Computed values

compound, symmetry, case, experiment, theory, remark, result
Al10W3NbTi2, P4mm, +3% isotropic strain within the (110) plane, -, LDA, -, lattice constant a 3.856 Å; lattice constant c 16.88 Å; density 6.687 g/cm³; mean distance to the nearest neighbour 2.671 Å; shortest distance from Ti to its first shell of neighbours 2.670 Å; longest distance from Ti to its first shell of neighbours 2.836 Å
Ti3SrBa2O9, Pmm2, "ε_[100] = +1%, uniaxial", -, r²SCAN, -, lattice constant a 3.999 Å; lattice constant b 11.85 Å; lattice constant c 4.004 Å; density 5.686 g/cm³; mean distance to the nearest neighbour 2.094 Å; shortest distance from Ba to its first shell of neighbours 2.792 Å
VMo2WS8, Pmm2, -, -, PBE+D3(BJ), -, lattice constant a 3.150 Å; lattice constant b 11.86 Å; lattice constant c 5.462 Å; density 5.559 g/cm³; mean distance to the nearest neighbour 2.378 Å; shortest distance from S to its first shell of neighbours 2.342 Å
GST124, R3m, -, "GeSb2Te4 (stable, layered, R-3m): density = 6.467 g/cm³ (calculated from lattice parameters)", r2SCAN+rVV10, -, lattice constant a 4.241 Å; lattice constant c 42.03 Å; density 6.289 g/cm³; mean distance to the nearest neighbour 2.964 Å
Co7MgO8, P3m1, "ε_[0001] = +1.5%, uniaxial", -, GGA-PBE, not the ground state, lattice constant a 3.222 Å; lattice constant c 21.17 Å; density 4.929 g/cm³; mean distance to the nearest neighbour 1.972 Å; shortest distance from Co to its first shell of neighbours 1.966 Å; longest distance from Co to its first shell of neighbours 2.009 Å
CsCl-type YMg, -, -, "a = 3.79 Å (CsCl type, 298 K)", GGA-PBE, -, lattice constant a 3.801 Å; density 3.424 g/cm³; mean distance to the nearest neighbour 3.292 Å
PbCdSSe, P3m1, +0.5% uniaxial strain along [11-20], -, r²SCAN, -, lattice constant a 4.062 Å; lattice constant c 6.990 Å; density 7.134 g/cm³; mean distance to the nearest neighbour 2.849 Å; shortest distance from S to its first shell of neighbours 2.742 Å; longest distance from S to its first shell of neighbours 3.058 Å
zinc metasilicate, Ibam, -, "ZnSiO3 (ilmenite, R-3): density = 5.253 g/cm³ (X-ray density, powder X-ray diffraction)", GGA-PBE, -, lattice constant a 9.470 Å; lattice constant b 11.01 Å; lattice constant c 5.532 Å; density 3.257 g/cm³; mean distance to the nearest neighbour 1.702 Å
ordered Mg0.25Hg0.75S, Pm, -, -, r²SCAN, -, lattice constant a 6.766 Å; lattice constant b 4.161 Å; lattice constant c 7.163 Å; density 6.211 g/cm³; mean distance to the nearest neighbour 2.510 Å; β of the conventional cell 90.04 °
AlNb3C2, P63/mmc, -2% isotropic strain within the (0001) plane, -, r²SCAN, -, lattice constant a 3.053 Å; lattice constant c 19.48 Å; density 6.963 g/cm³; mean distance to the nearest neighbour 2.295 Å; shortest distance from C to its first shell of neighbours 2.173 Å; longest distance from C to its first shell of neighbours 2.211 Å
AlGa5N6, Cm, under 7.5 GPa pressure, -, GGA-PBE, -, lattice constant a 11.65 Å; lattice constant b 3.162 Å; lattice constant c 7.512 Å; density 5.717 g/cm³; mean distance to the nearest neighbour 1.920 Å; shortest distance from Ga to its first shell of neighbours 1.932 Å
KSbF6, P42/mcm, at 2.5 GPa, "KSbF6 (P42/mcm) at ambient pressure: a = 5.16, c = 10.07 Å (single crystal, single-crystal X-ray diffraction); KSbF6 (cubic, Ia-3) at ambient pressure: density = 3.457 g/cm³", GGA-PBEsol, -, lattice constant a 5.120 Å; lattice constant c 9.393 Å; density 3.707 g/cm³; mean distance to the nearest neighbour 1.974 Å; shortest distance from Sb to its first shell of neighbours 1.896 Å; longest distance from Sb to its first shell of neighbours 1.912 Å
ordered W0.25Mo0.75N, Fmm2, -, -, GGA-PBEsol, -, lattice constant a 5.678 Å; lattice constant b 5.693 Å; lattice constant c 9.868 Å; density 10.99 g/cm³; mean distance to the nearest neighbour 2.155 Å; shortest distance from Mo to its first shell of neighbours 2.151 Å
CoBaGe, P213, -, -, GGA-PBE, -, lattice constant a 6.597 Å
boron nitride, Fmm2, +1.5% isotropic strain within the (010) plane, "unstrained BN (phase not stated): density = 2.27 g/cm³ (theoretical full density, non-cubic form)", rev-vdW-DF2, -, lattice constant a 2.552 Å; lattice constant b 6.604 Å; lattice constant c 4.413 Å; density 2.217 g/cm³; mean distance to the nearest neighbour 1.472 Å; shortest distance from N to its first shell of neighbours 1.472 Å
chalcopyrite AgInSe2, I-42d, -, "a = 6.102, c = 11.69 Å (chalcopyrite, 298 K), density = 5.81 g/cm³ (chalcopyrite, X-ray)", GGA-PBE, -, lattice constant a 6.196 Å; lattice constant c 12.07 Å; density 5.454 g/cm³; mean distance to the nearest neighbour 2.654 Å